When Sn<sub>2</sub>ZnAu<sub>2</sub>Cu<sub>2</sub>Ni<sub>2</sub>Ba [R-3m] is calculated with r2SCAN meta-GGA, the formation energy is -0.22 eV/atom. When RuBiO<sub>5</sub> [P-1] is calculated with r2SCAN+rVV10, the magnetic moment is 0.00 μB/atom. When SnY<sub>3</sub>Li<sub>3</sub>F<sub>16</sub> [P-4] is calculated with r2SCAN meta-GGA, the density is 4.23 g/cm³, the energy above competing phases is 42 meV/atom and the cohesive energy is 5.24 eV/atom. We ran HSE06 hybrid DFT on InY<sub>3</sub>Li<sub>4</sub>F<sub>16</sub> [P-4] and found that its calculated band gap is 8.25 eV. We ran r2SCAN meta-GGA on MoGa2Si [P4/nmm] and found that its volume is 17.4 Å³/atom. We ran r2SCAN+rVV10 on Sn<sub>4</sub>GaSb [P6<sub>3</sub>mc] and found that its volume is 32.8 Å³/atom. We ran r2SCAN+rVV10 on Bi4Fe2O9 [C2] and found that its magnetisation with spins free to turn is 0.00 T and its lead of the lowest order, collinear or not, over parallel spins is 316 meV per magnetic atom. We ran r2SCAN+U on iron(II,III) oxide [Ama2] and found that its volume is 10.9 Å³/atom. Experimentally, Fe3O4 (Fd-3m) has a volume of 10.53 Å³/atom (10 K, diffraction).